First-principles data

rVV10 gives a sheet of Ga2TeS (space group P63mc) (2 layers) (remark: doubtful) an IP of 4.47 eV.

vdW-DF3-opt2 predicts that Ba3SrCa2 (space group P4/mmm) (remark: doubtful: it includes the strain energy of another functional's geometry) has a formation energy per atom of 0.04 eV per atom.

PBEsol gives Zn₃BeS₄ (space group P4̄3m) a K0 of 83 GPa.

PBEsol predicts that a (110) surface slab of AlPdZr₂ (approximately 11 Å thick) has a lattice parameter along the a axis of 4.251 angstrom, a unit-cell parameter b of 8.018 angstrom, a ⟨dNN⟩ of 2.834 angstrom and a thickness d from the bottommost to the topmost atom of 8.524 angstrom.

PBEsol predicts that FeRuPd6Ni4 (space group C2/m) (remark: doubtful: it relaxed to a cell whose proportions differ from the given one's by over 8%) has a K0 of 203 GPa.

r2SCAN gives a neutral missing In atom (site 7 of 7) in In₇PAs₄Sb₂ (space group R3m) (42-atom supercell, elemental reference states) a formation energy E_f of 4.22 eV.

WC predicts that a Ti substitutional on Ga (site 2 of 4) in Ga₄CdP₄S (space group Cm) (on 1 of 12 sublattice sites) (remark: doubtful: it includes the strain energy of another functional's geometry) has a substitution energy of 0.43 eV.

r2SCAN predicts that an O substitutional on F (site 1 of 2) in trirutile TiLi₂F₆ (4.17% O substitution) has a total magnetization of the cell of 1 Bohr magnetons and a highest spin magnetic moment among all atomic sites of 0.747 Bohr magnetons.

LDA gives a neutral missing Cu atom (next to 8 Al and 3 Cu) in Al₉Cu₄Ni₂ (space group P3̄m1) (45-atom supercell, elemental reference states) (remark: doubtful: it includes the strain energy of another functional's geometry) a formation energy E_f of 0.83 eV.

optB88-vdW predicts that the (100) surface of Cs2NbCl4I2 (space group I4/mmm) (3.9 Å film) (remark: doubtful: it includes the strain energy of another functional's geometry) has a surface formation energy of 0.23 J/m².

rMS-RPBEl predicts that AgCuTi₂Zr₂ (space group Pm) has a computed band gap of 0.00 eV.

r2SCAN predicts that a Sn substitutional on Ga (site 4 of 4) in Al₂Ga₄P₃Sb₃ (space group P3m1) (on 1 of 12 sublattice sites) has a lattice parameter along the a axis of 4.142 angstrom, a lattice parameter c of 20.16 angstrom, a mean dopant–neighbour distance over the 4 closest atoms of 2.710 angstrom and a lattice volume change on a per-atom basis of 1.686 %.

r2SCAN+rVV10 gives a (112̄0)-oriented InVTiC surface (space group P6₃mc) (7.6 Å thick film) a DOS within ~0.2 eV of EF of 0.615 states/eV per atom.

PET-MAD-S 1.6 (machine-learned potential) predicts that a neutral native Sb interstitial in ordered In₀.₇₅Ga₀.₂₅Sb (space group C2) (24-atom supercell, elemental reference states) (remark: doubtful: a label or description may not fit the structure that was computed) has a formation energy E_f of 0.84 eV.

PBEsol gives CoNiZn2 (space group Fm-3m) a mean atomic volume of 11.4 Å³ per atom.

WC predicts that a Fe substitutional on Ni in CuNi₄Zr (space group F4̄3m) (on 1 of 16 sublattice sites) has a DOS within ~0.4 eV of EF of 0.727 states/eV per atom, a degree of spin polarisation around EF of -13.83 %, a total magnetization of the cell of 3.438 Bohr magnetons and a highest spin magnetic moment among all atomic sites of 2.256 Bohr magnetons.

r2SCAN+SOC gives the (001) surface of ZrTaC2 (space group P4/nmm) (9.1 Å film) a surface formation energy of 1.64 J/m².

LDA predicts that the (11-20) surface of Ti3MoC3N (space group R3m) (4.5 Å film) has a DOS within ~0.2 eV of EF of 0.465 states/eV per atom.

In the lab, undoped Ta2MgO6 (P42/mnm) shows a band gap of 4.28 eV (absorption edge in optical transmission). PBEsol gives a Fe substitutional on Mg in trirutile Ta₂MgO₆ (on 1 of 4 sublattice sites) a computed largest gap near EF of 0.927 eV and a computed energy gap between occupied and unoccupied states of 0.140 eV.

OFR2 predicts that a neutral missing C atom (next to 3 Nb and 1 Si) in NbSiC₂ (space group Pmn2₁) (32-atom supercell, elemental reference states) (remark: doubtful: it includes the strain energy of another functional's geometry) has a formation energy E_f of 1.08 eV.

r2SCAN gives a neutral missing La atom (site 2 of 2) in Rh₉La₃B₂Ge (space group P3̄m1) (30-atom supercell, elemental reference states) a formation energy E_f of 6.78 eV.

PET-MAD-S 1.6 (machine-learned potential) predicts that TaHf₄Sb₄ (space group I4/m) has a mean atomic volume of 24.5 Å³ per atom.

r2SCAN+SOC predicts that ordered Ta₀.₂₅Nb₁.₇₅C (space group Cm) (middle impurity pair) (remark: doubtful: it includes the strain energy of another functional's geometry) has a defect pairing energy (negative when pairing is favourable) of -0.078 eV.

PBEsol gives NiRh₃ (space group Fmmm) (remark: doubtful: it relaxed to a cell whose proportions differ from the given one's by over 8%) a polycrystalline shear wave velocity of 3.436 km/s and a θD from elastic constants of 487.0 K.